Simulation summary

We ran hybrid DFT (HSE06) on a (11-20)-oriented surface of Cd2PCl (P3m1, #156) (4.3 Å thick) and found that its calculated smallest direct gap is 3.204 eV.

We ran DFT (PBEsol) on Na3I2Br (P-6m2, #187) and found that its calculated smallest direct gap is 3.119 eV.

We ran DFT (LDA) on a (010)-oriented surface of ordered Ge0.5Si0.5O2 (Cmmm, #65) (15.3 Å thick) and found that its calculated smallest direct gap is 2.271 eV.

We ran DFT (LDA) on the (110) surface of LaSO (Cmce) (10.9 Å film) and found that its calculated smallest direct gap is 1.822 eV.

We ran r2SCAN+D3(BJ) on a (11-20)-oriented surface of magnesium germanium nitride (P3m1, #156) (9.7 Å thick) and found that its calculated smallest direct gap is 1.206 eV. As measured, MgGeN2 (Pna21) has a band gap of 4.28 eV (film, optical transmittance).

When the (001) surface of rock-salt RbF (Fm-3m) (14.0 Å film) is calculated with PBEsol+D3(BJ) (remark: doubtful), the calculated smallest direct gap is 5.690 eV. Measurements on bulk RbF (Fm-3m) find a band gap of 10.3 eV.

When wurtzite CuCl (P63mc) is calculated with DFT (PBEsol), the calculated smallest direct gap is 0.565 eV. When CuCl (F-43m) is measured, the band gap is 3.4 eV.

We ran PBE+D3 on a sheet of tetradymite-type Bi2Te2Se (2 layers thick) and found that its calculated smallest direct gap is 0.653 eV. Experimentally, Bi2Te2Se (R-3m) has a band gap of 0.3 eV (n-type).

When a (001)-oriented surface of rock-salt magnesia (17.0 Å thick) is calculated with DFT (r2SCAN), the calculated smallest direct gap is 4.282 eV. When bulk MgO (Fm-3m) is measured, the band gap is 7.7 eV (direct, optical).

When quartz-type germanium oxide is calculated with HSE06@PBE, the calculated smallest direct gap is 5.117 eV. As measured, it has a band gap of 6.6 eV (hexagonal, quartz type).

When a sheet of InB2N3 (R-3c, #167) (3 layers thick) is calculated with rev-vdW-DF2, the calculated smallest direct gap is 2.083 eV.

We ran GLLB-SC on a sheet of MoW2S3Se3 (Cm, #8) (1L) and found that its calculated smallest direct gap is 2.336 eV.